- YCu$_2$O$_4$ (C2/c): r2SCAN+U volume 10.9 Å³/atom
- Zn$_{16}$O$_{15}$S (Cm): B3LYP volume 12.7 Å³/atom
- CuCd$_2$AlS$_4$ (I$\bar{4}$): r2SCAN meta-GGA volume 21.6 Å³/atom
- Ce$_3$P$_2$Te (P$\bar{3}$m1): r2SCAN meta-GGA volume 28.6 Å³/atom
- PdAu2Zn (I4/mmm): r2SCAN meta-GGA volume 16.0 Å³/atom
- Ba$_2$SiS$_4$ (Pnma): r2SCAN+rVV10 volume 25.9 Å³/atom
- In$_8$TiSi$_7$O$_{28}$ (Cm): r2SCANh volume 12.1 Å³/atom
- BaCdCl$_4$ (I4$_1$/a): r2SCAN+rVV10 volume 29.2 Å³/atom
- ordered Sn$_{0.9375}$Ge$_{0.0625}$O$_2$ (Fmmm): r2SCANh volume 11.8 Å³/atom
- ZrGe$_2$O$_6$ (P$\bar{3}$1m): DFT-LDA volume 10.2 Å³/atom
- Bi$_2$GeO$_5$ (Cmc2$_1$): r2SCAN meta-GGA volume 14.7 Å³/atom; vs lab value: volume = 14.46 Å³/atom (diffraction)
- Zn(N$_3$)$_2$ (C2): HSE06 hybrid DFT volume 15.1 Å³/atom
- Ni$_2$Pt$_3$ (I4/mmm): r2SCAN meta-GGA volume 13.6 Å³/atom
- Zr$_2$SiAs$_3$ (Pmn2$_1$): r2SCAN meta-GGA volume 18.6 Å³/atom
- NdZnPO (R$\bar{3}$m): r2SCAN+rVV10 volume 17.6 Å³/atom
- In5Bi (P-1), no spin: r2SCAN meta-GGA volume 28.1 Å³/atom